Calculations on BaAgLiSe2 in Cmme with HSE06 yield a formation energy per atom of -1.28 eV/atom.
With LDA, we obtain for Ni$_{2}$Pd in #164 (remark: doubtful) a magnetocrystalline anisotropy energy (positive for an easy axis) of 0.095 meV atom⁻¹ and an E$_{MCA}$/V (easy axis positive) of 1.303 MJ/m³.
Calculations on Nb$_{2}$PtSe$_{6}$ in #12 with r2SCAN-L (remark: doubtful: it includes the strain energy of another functional's geometry) yield a formation energy per atom of -0.77 eV/atom.
Calculations on CdPb$_{2}$O$_{2}$I$_{2}$ in #12 with DSH yield a calculated energy gap of 3.48 eV.
Calculations on TiCaH$_{6}$ in #148 with HSE06 yield a calculated energy gap of 0.18 eV.
In experiments on Ga5RuU (P4/mmm), c = 6.8 Å (HoGa5Co type). With PBEsol, we obtain for Ga5RuU in P4/mmm, no. 123 (remark: not the ground state) a cell length a of 4.285 Å, a lattice constant c of 6.667 Å, a D$_{calc}$ of 9.327 g/cm^3 and a mean nearest-neighbour (NN) spacing of 2.639 Å.
Experiment gives CaNiN (P42/mmc) a volume of 14.98 Å³/atom (diffraction). Calculations on CaNiN in P4/mmm with MACE-MPA-0 (machine-learned potential) yield an average volume per atom of 14.9 Å3/atom.
With r2SCAN, we obtain for Ag2ZnSiTe4 in I-4 a bulk modulus B of 48 GPa.